Compound  Symmetry  Case  Method  Remark  Volume [Å³ per atom]  measured
Mg3Hg4Se2Te5  No. 160  -0.8% uniaxial strain parallel to [0001]  PET-OMat-S (machine-learned potential)  -  33.5  -
MgZnSe2  No. 122  -  PBEsol0  -  23.9  -
HfCr2N  Amm2  -  r²SCAN  doubtful  14.3  -
Mg3Y3RhCuZn  No. 190  -  PET-OMat-S (machine-learned potential)  -  21.6  -
SnGe4Te5  No. 8  +1% uniaxial strain parallel to [100]  GGA-PBEsol  -  27.3  -
SrLaZn2Si2  No. 51  -  r²SCAN  -  23.1  -
Pb3Be3S2Se4  No. 8  +1.5% uniaxial strain parallel to [010]  PET-OMAD-S (machine-learned potential)  -  24.4  -
caesium hydride (CsH)  No. 221  +3% biaxial strain parallel to (111)  PET-OMAD-S (machine-learned potential)  -  27.0  unstrained CsH (Fm-3m): volume 32.40 Å³/atom (diffraction)
Cs2NaP  P63/mmc  -  DFT-LDA  doubtful: it relaxed to a cell whose proportions differ from the given one's by over 8%  34.4  -
Pt3Mn4  R3  at 10 GPa  r²SCAN  not the ground state; doubtful  14.3  -
NbNi3  Pmmn  -2% uniaxial strain along [100]  HSE  -  11.8  unstrained NbNi3 (Pmmn): volume 12.32 Å³/atom (diffraction)
Ge2SiN4  No. 122  -1% uniaxial strain parallel to [001]  HSE  -  10.6  -
WTa5Ag2  P-4m2  -  MACE-MPA-0 (machine-learned potential)  -  17.5  -
LiRhSe2  No. 164  pressurized to 16 GPa  r²SCAN  -  15.0  -
α-CW2  P-3m1  -  GGA-PBEsol  -  12.3  -
Pr2O2S  P-3m1  +0.5% biaxial strain in the (11-20) plane  SevenNet-l3i5 (machine-learned potential)  -  19.4  -
cadmium monosulfide (CdS)  No. 160  pressurized to 1.5 GPa  HSE  -  24.9  CdS (F-43m) at ambient pressure: volume 24.81 Å³/atom (diffraction)
MnNi3  No. 194  -  r²SCAN  doubtful  11.3  MnNi3 (Pm-3m): volume 11.60 Å³/atom (diffraction)
Ta4Pt5Pd  P4/mmm  +1.5% uniaxial strain along [100]  HSE  -  16.0  -
Zr6CrSb2  No. 189  -  optB86b-vdW  -  21.2  -
K2LiGaF6  No. 225  pressurized to 5 GPa  HSE  -  11.8  -
Ag4CuAuV2Te8  No. 119  -  GGA-PBEsol  -  29.3  -
C6H16O14  No. 2  pressurized to 2 GPa  HSE06+D3  -  6.8  C6H16O14 (P-1) at ambient pressure: volume 7.50 Å³/atom (295 K, diffraction)
rock-salt vanadium(III) nitride  No. 225  pressurized to 8 GPa  r²SCAN  -  8.5  VN (Fm-3m) at ambient pressure: volume 8.77 Å³/atom (diffraction)